* Al1 As1 B1 Sb1 (Pmm2): DFT (PBEsol) a 3.776 angstrom, lattice constant b 3.837 angstrom, lattice constant c 5.660 angstrom, ρ 4.747 g/cc, mean nearest-neighbor separation 2.283 angstrom, shortest As–neighbor distance in the first coordination shell 2.201 angstrom
* Br1 C2 Y3 (P-3m1), (0001) biaxial strain, ε = -1.5%: DFT (PBEsol) average volume per atom 19 Å^3/atom
* silver chromium diselenide (R3m), (0001) biaxial strain, ε = +1%: DFT (PBE) net magnetic moment μ 0.8 Bohr magnetons per atom; vs expt.: unstrained AgCrSe2 (hexagonal delafossite-type, polar R3m): saturation moment per atom = 0.7 μB (single crystal, in a saturating field, pulsed-field magnetization)
* Ag1 Lu2 Tl1 (Fm-3m), under 3 GPa: DFT (PBEsol) lowest zone-center optical phonon frequency (negative if imaginary) 72.77 cm⁻¹
* Cs2 I6 Li1 Sb1 (Fm-3m), (001) biaxial strain, ε = +1.5%: DFT (LDA) average volume per atom 40 Å^3/atom
* C2 W1 Zr1 (P-6m2): SevenNet-0 (machine-learned potential) average volume per atom 12 Å^3/atom
* Zr2SnPtS8 (C2/m), +2.4% biaxial strain in the (100) plane, other dimensions held: GFN1-xTB (tight binding) harmonic mean of the directional hole effective masses 0.961 m_0, E(ε) − E(0) 6.276 meV/atom, mean in-plane stress (negative in compression) 2.000 GPa
* La1 Mn4 Zn8 (I4/mmm): DFT (PBEsol) density of states within about 0.4 eV of the Fermi energy 0.875 states/eV per atom, spin polarisation of the electronic states near the Fermi level -27.56 %, largest atomic spin magnetic moment 2.540 μB
* Fe4 Ho1 In6 (I-42m): DFT (PBE) average volume per atom 21 Å^3/atom
* AgInB4C4 (P2/m): DFT (PBE) density of states within about 0.2 eV of the Fermi energy 0.128 states/eV per atom
* Bi1 K1 Mg1 (P4/nmm): DFT (r2SCAN) polycrystalline shear modulus in the Voigt-Reuss-Hill approximation 14.30 GPa, Young's modulus (Voigt–Reuss–Hill average) 35.32 GPa, C11 52.97 GPa, C12 6.64 GPa, C13 12.34 GPa
* CsCl-type SiRu (Pm-3m), +1.6% (001) biaxial strain, out-of-plane dimension fixed: AM05 lowest zone-center optical phonon frequency (negative if imaginary) 218.6 cm⁻¹